crystal  space group  system  theory  remark  result  experimental value
Mn2Rh4AlSi  P4/mmm  pair: Al Mn  PET-OMATPES, in a cluster expansion on structures that the potential relaxed and DFT didn't  or higher  temperature of full disorder by a learned potential's cluster expansion 4000 K  -
CaSiN2  I-42d, no. 122  -  G0W0 from r2SCAN  -  least direct gap by G0W0 from r2SCAN 6.39 eV; excess of the least direct gap over the band gap by G0W0 from r2SCAN 0.24 eV  CaSiN2 (Pbca): optical gap 4.5 eV (at an unstated temperature, by diffuse reflectance)
Lu2Pd2Pb  P4/mbm  -  r2SCAN meta-GGA  -  density 11.96 g/cm³; energy above competing phases -41 meV/atom; states at Fermi level 0.51 per eV per atom  -
Ta2NiB2  P4/mbm, no. 127  -  DFT (PBE)  -  net moment 0.00 μB/atom  -
EuMg(CO3)2  R-3c, no. 167  -  r2SCAN meta-GGA  -  volume 11.4 Å³/atom  -
Hf2BN  Cmcm, no. 63  -  DFT (PBE)  -  energy of formation -1.21 eV/atom  -
BaYFe2O5  Pmma, no. 51  -  r2SCAN meta-GGA  -  density 6.04 g/cm³; energy above competing phases 35 meV/atom; cohesive energy 5.85 eV/atom  -
MgAu6Sb  P4/mmm  -  r2SCAN meta-GGA  -  energy of formation -0.16 eV/atom  -